C22H18Cl4O4 (C2/m): calculated and measured properties

Volume: calculated: r2SCAN+rVV10 10.3 Å³/atom | experiment: 10.70 Å³/atom (100 K, diffraction)